Q: What does r²SCAN give for fluorite-type SnO₂?
A: The cell volume per atom is 11 Å³ per atom.
In the lab, SnO2 (P42/mnm) shows a volume of 11.92 Å³/atom (diffraction).

Task: estimate the AM05 result for Ti₃In₂Al [P4/mmm].
Answer: heat of formation -0.3 eV per atom

Task: estimate the GGA-PBEsol result for BaSrMgAs₂ [Cmc2₁] (remark: doubtful).
Answer: mean clamped-ion dielectric constant 9.293 and long-wavelength index of refraction (isotropic average) 3.049

Q: What does GGA-PBEsol give for ordered Al₀.₆Ga₀.₄As [Imm2]?
A: The cell volume per atom is 23 Å³ per atom.

Task: estimate the optB88-vdW result for Ba2MgRh [R3m].
Answer: heat of formation -0.3 eV per atom

Q: What does WC give for ErPtSb [F4̄3m]?
A: The magnetic moment per atom is 0.9 μB/atom.

Task: estimate the HSE06 result for ZrN [P6̄2m].
Answer: D(E) averaged from about 0.2 eV below to about 0.2 eV above E_F 0.518 states/eV per atom

Task: estimate the AM05 result for Co₄GaSn₃ [Pmmm].
Answer: D(E) averaged from about 0.4 eV below to about 0.4 eV above E_F 0.690 states/eV per atom, DOS spin polarization near E_F -33.65 % and max. atomic spin moment m_s 0.719 μ_B

Task: estimate the optB86b-vdW result for NiPSe₃ [C2/m] ((001) plane strained biaxially by +1.2%) (remark: not the ground state).
Answer: magnetic moment per atom 0.3 μB/atom

Q: What does HSE06 give for Mn₂PtGe [P4/mmm]?
A: The cell volume per atom is 16 Å³ per atom.

Q: What does GGA-PBEsol give for CsRbThGeS4 [P2/m]?
A: The hole effective mass m_h* harmonically averaged over directions is 0.605 m_0, the G_VRH is 23.25 GPa, the polycrystalline Young's modulus (Hill) is 59.15 GPa, the Poisson's ratio (Hill) is 0.272 and the aggregate compressional wave velocity V_P is 3.941 km s⁻¹.

Task: estimate the GGA-PBEsol result for La₂InSi₂ [Immm] (remark: without LO-TO splitting).
Answer: highest phonon wavenumber at q = 0 (without LO–TO splitting) 373 cm-1